[LDA] Cd2Y [Fd-3m]: volume = 22 Å³ per atom [experimental value: Cd2Y (P-3m1): volume = 24.09 Å³/atom (diffraction)]
[LDA] Ga7P2Bi3Sb2 [R3m]: density of electronic states g(E) within roughly 0.4 eV on either side of the Fermi level = 0.095 states/eV per atom
[BEEF-vdW] Ca2Nb2O7 [Cmc21]: harmonic mean of the directional hole effective masses = 1.901 mₑ
[MACE-MPA-0 (machine-learned potential)] MgZrNi4 [F-43m]: volume = 14 Å³ per atom
[PET-MAD-S 1.6 (machine-learned potential)] Mg2YAg3 [P4/mmm]: lowest zone-centre optic mode frequency (negative when imaginary) = 70.54 cm-1
[MACE-MPA-0 (machine-learned potential)] W2RhCu [I4/mmm]: volume = 15 Å³ per atom
[HSE06] Ca6SeS5 [P-62m]: mass per unit volume = 2.771 g/cc, mean nearest-neighbor separation = 2.860 Å, lattice parameter along the a axis = 6.911 Å, cell length c = 6.949 Å, mean Ca-site bond distance (CN = 6) = 2.886 Å
[HISS] Tl2Ga2S3Te [P3m1], at 0.5 GPa: calculated minimum direct energy gap = 0.916 eV
[PBEsol] D019 WCo3 [P63/mmc], -3% biaxial strain in the (0001) plane, other dimensions held: density of electronic states g(E) within roughly 0.2 eV on either side of the Fermi level = 0.844 states/eV per atom, near-E_F spin polarization = 0.67 %, largest single-site spin moment (m_max) = 0.210 μB, strain energy E_s = 51.53 meV/atom, mean in-plane stress σ_∥ (positive = tensile) = -26.55 GPa
[MACE-MPA-0 (machine-learned potential)] Sc2MnOs2Sn [P-3m1]: volume = 17 Å³ per atom
[LDA] La4InAgS8 [F-43m]: electron band mass = 0.22 mₑ
[PBEsol] ZnSiN2 [R-3m]: lowest zone-centre optic mode frequency (negative when imaginary) = 96.12 cm-1, mean clamped-ion dielectric constant = 6.745, mean long-wavelength refractive index = 2.597, birefringence (n_e − n_o) = 0.157 [experimental value: ZnSiN2 (Pna21): refractive index = 2.205 (film, at 676.4 nm, along c, TE max guided mode, assumed to be n_z)]
[HSEsol] InGaSSe [R3m], -3% biaxial strain parallel to (0001): calculated electronic band gap = 1.9 eV
[r2SCAN+SOC] InGa2AlN2As2 [Pm], at 6 gigapascals: volume = 16 Å³ per atom
[PBEsol] YNi2Al [P4/mmm], same cell size and shape as ScNi2Al: ρ_0λ within the basal plane = 8.956 10⁻¹⁶ Ω m², ρλ along the c-axis = 7.171 10⁻¹⁶ Ω m²
[HSE06+D3(BJ)] Zr3S5Te [P3m1]: lowest zone-centre optic mode frequency (negative when imaginary) = 28.80 cm-1
[SevenNet-l3i5 (machine-learned potential)] RbAsCl3F [P1], -4.5% biaxial strain parallel to (001), zero out-of-plane strain (remark: doubtful: it relaxed to a cell whose proportions differ from the given one's by over 8%): strain energy E_s = 9.360 meV/atom, mean in-plane stress σ_∥ (positive = tensile) = -1.247 GPa
[N12] CsKLi2O2 [Cm], same cell size and shape as CsKIn2O2: calculated electronic band gap = 1.4 eV
[MACE-MPA-0 (machine-learned potential)] BaAl2As2 [R-3m]: incompressibility = 53 GPa
[N12] SrPbTi2O6 [Pmm2]: calculated minimum direct energy gap = 2.237 eV
[PBEsol] Ti3C2 [R-3c], same cell size and shape as Mo3C2: calculated electronic band gap = 0.0 eV
[r2SCAN] RbCdIrBr4Cl2 [C2], +3.6% biaxial strain parallel to (100): calculated electronic band gap = 2.2 eV
[PET-MAD-S 1.6 (machine-learned potential)] LaAg3Si2 [Cmmm]: lowest zone-centre optic mode frequency (negative when imaginary) = -136.8 cm-1
[PBEsol] MgScB4 [Pmmm], 1 + 1 superlattice: calculated electronic band gap = 0.0 eV
[PET-MAD-S 1.6 (machine-learned potential)] ScZrSi2Sb2 [P4mm]: formation energy per atom = -0.6 eV/atom
[EV93] CsCaCO3F [P-6m2], on the lattice of CsPbCO3F: calculated minimum direct energy gap = 4.569 eV
[PET-OMAD-S (machine-learned potential)] AuCu4In3 [Pmm2]: ω_max(Γ) of the simulation cell = 256.9 cm-1
[PBEsol] GaSnSb [P-3m1], +3% uniaxial strain along [1-100], other dimensions held: density of electronic states g(E) within roughly 0.2 eV on either side of the Fermi level = 0.058 states/eV per atom, strain energy E_s = 6.446 meV/atom, axial stress under uniaxial loading (tensile positive) = 2.171 GPa
[OFR2] Zr6BSi2 [P-62m]: density of electronic states g(E) within roughly 0.2 eV on either side of the Fermi level = 0.815 states/eV per atom
[PET-MAD-S 1.6 (machine-learned potential)] TlScCdF6 [P312]: volume = 19 Å³ per atom
[HSE06] BaAg2S2 [I41/amd]: volume = 27 Å³ per atom [experimental value: BaAg2S2 (P-3m1): volume = 23.97 Å³/atom (diffraction)]
[MS1] MgZn3Se4 [P3m1]: electron band mass = 0.14 mₑ